Simulation summary

When mu-Nb7Ni6 (pressurized to 20 GPa) is calculated with PET-OMat-S (machine-learned potential), the mean atomic volume is 13.4 Å3/atom.
We ran DFT-r2SCAN on Mn1 Se2 Te2 Zn3 in Cmm2 (remark: not the ground state) and found that its heat of formation is -0.63 eV atom⁻¹.
We ran r2SCAN+D3(BJ) on Br1 H3 Pb1 in Cmc21 and found that its me* is 0.37 m0.
When C2 In1 V5 in Immm is calculated with DFT-r2SCAN, the heat of formation is -0.36 eV atom⁻¹.
We ran DFT-PBEsol on Co4 Ge1 Mn3 in P4/mmm and found that its density of states within about 0.2 eV of the Fermi energy is 0.613 states/eV per atom, its spin polarization near the Fermi level is 89.51 % and its largest single-site spin moment (m_max) is 2.892 Bohr magnetons.
We ran OFR2 on MgIr2Sn2 in P4/nmm (remark: doubtful) and found that its density of states within about 0.2 eV of the Fermi energy is 0.294 states/eV per atom.
We ran r2SCAN+D3(BJ) on Al1 Cl6 In1 in C2 (uniaxial strain ε = +0.5% along [100]) and found that its median of the optical transition energies is 10.09 eV, its strain energy per atom is 0.046 meV per atom and its uniaxial stress (tension positive) is 0.242 GPa.
When In6TeSe2S3 in P3m1 (-2% uniaxial strain along [11-20]) is calculated with HSE06+D3, the calculated min. direct gap is 0.608 eV, the strain energy per atom is 2.403 meV per atom and the uniaxial stress (tension positive) is -1.333 GPa.
We ran DFT (LDA) on an isolated sheet of Nb2 S3 Te1 (uniaxially strained by -1.6% along a shortest lattice vector) and found that its density of states within about 0.2 eV of the Fermi energy is 0.789 states/eV per atom, its strain energy per atom is 1.741 meV per atom and its in-plane uniaxial stress (+ tensile, − compressive) is -1.209 N/m.
We ran DFT-HSE06 on C1 Ge10 Si1 in Cm and found that its calculated bandgap is 0.00 eV.
We ran DFT-HSE06 on As1 La4 S7 in P-4m2 and found that its heat of formation is -1.90 eV atom⁻¹.
We ran DFT-HSE06 on Ge1 Ru2 Si1 Ta2 in Pm and found that its calculated bandgap is 0.00 eV.
We ran DFT-r2SCAN on Pt5 W1 in P4/mmm (pressurized to 10 GPa) and found that its density of states within about 0.2 eV of the Fermi energy is 1.093 states/eV per atom.
We ran DFT-r2SCAN on Al2 As3 B3 Sb2 in Imm2 and found that its unit cell dimension a is 3.708 Å, its unit-cell parameter b is 3.759 Å, its unit-cell parameter c is 27.56 Å, its D_calc is 4.795 g/cm³ and its ⟨dNN⟩ is 2.247 Å.
We ran PBEsol+DMFT on Fe4 Mn1 Ni15 in P4/mmm and found that its calculated bandgap is 0.00 eV.
When Li3 Nb1 O8 in I-42m is calculated with DFT-PBEsol, the me* is 0.88 m0.
When Al1 Ni4 Ti2 Zn1 in P-3m1 (uniaxial strain ε = -2.4% along [1-100]) is calculated with DFT-r2SCAN, the density of states within about 0.2 eV of the Fermi energy is 0.739 states/eV per atom, the strain energy per atom is 4.450 meV per atom and the uniaxial stress (tension positive) is -4.551 GPa.
When Mg3P2 (magnesium phosphide) in C2/m is calculated with SOGGA11, the mean atomic volume is 20.6 Å3/atom. Experimentally, Mg3P2 (Pn-3m) has a volume of 20.75 Å³/atom (diffraction).
When TlSbTe2 (thallium antimony telluride) in R-3m is calculated with SCAN0, the calculated min. direct gap is 0.930 eV.
We ran HSE06+D3(BJ) on C10H8N2O2Se in P-1 and found that its calculated min. direct gap is 3.263 eV.
We ran DFT-PBEsol on Ba1 H1 Na1 O1 in P4/nmm and found that its me* is 0.52 m0.
When Ag1 Cr1 Na1 O4 in I-4 is calculated with DFT-HSE06, the calculated bandgap is 3.14 eV.
When P1 Pt1 Y1 in P-6m2 is calculated with DFT-r2SCAN, the mean atomic volume is 19.0 Å3/atom.
We ran DFT-HSE06 on Ba3 Ca1 S4 in I4/mmm and found that its energy difference ΔE with respect to the P4/mmm ordered configuration is -4.859 meV per atom.